DFT results

ordered Hf0.5Zr0.5O2 in I41/a, No. 88 was studied in DFT (PBE), where its average ε_∞ equals 5.256, its long-wavelength refractive index n_∞ averaged over polarisation directions equals 2.292 and its birefringence (n_e − n_o) equals -0.138.
Na2CuInP2 in P-4m2, No. 115 was studied in hybrid DFT (HSE06), where its theoretical direct gap E_g,dir equals 0.792 eV.
Within vdW-DF, a Ga_{Si} center (site 3 of 4) in ordered Hf0.5Ti0.5Si2 in Amm2, No. 38 (12.5% Ga doping) is found to have a density of states N(E) averaged over approximately E_F ± 0.4 eV of 0.259 states/eV per atom.
fluorite-type cobalt disilicide(111) (18.6 Å slab) was studied in DFT (r2SCAN), where its total density of states (TDOS) at E_F equals 0.466 states/eV per atom.
Within PBE0@PBE, a neutral Mg interstitial in Mg2SnSiN4 in I-4 (32-atom cell) is found to have a theoretical E_gap (HOMO-LUMO) of 2.164 eV.
Within DFT (r2SCAN), a neutral V_{Se} center (site 2 of 2) in Mn6TeSe5 in R32, No. 155 (24-site supercell) (remark: doubtful) is found to have a M_tot per cell of 0.157 Bohr magnetons and a maximum spin magnetic moment on a single atom of 4.246 Bohr magnetons.
Experimentally, TaC (B1, Fm-3m) has a shear modulus of 220 GPa (300 K). Experimentally, TaC (Fm-3m) has a Young's modulus of 537 GPa (room-temperature experiment of Brown et al. 1966). zinc-blende tantalum monocarbide was studied in DFT (LDA), where its density of states N(E) averaged over approximately E_F ± 0.4 eV equals 0.370 states/eV per atom, its Hill shear modulus equals 79.96 GPa, its Young's modulus (Voigt–Reuss–Hill average) equals 217.0 GPa, its elastic stiffness coefficient c11 equals 349.5 GPa, its elastic stiffness coefficient c12 equals 203.8 GPa and its elastic stiffness coefficient c44 equals 85.12 GPa.
Within DFT (PBEsol), PtNiGeSi in Pmn21, No. 31 is found to have a density of states N(E) averaged over approximately E_F ± 0.2 eV of 0.269 states/eV per atom.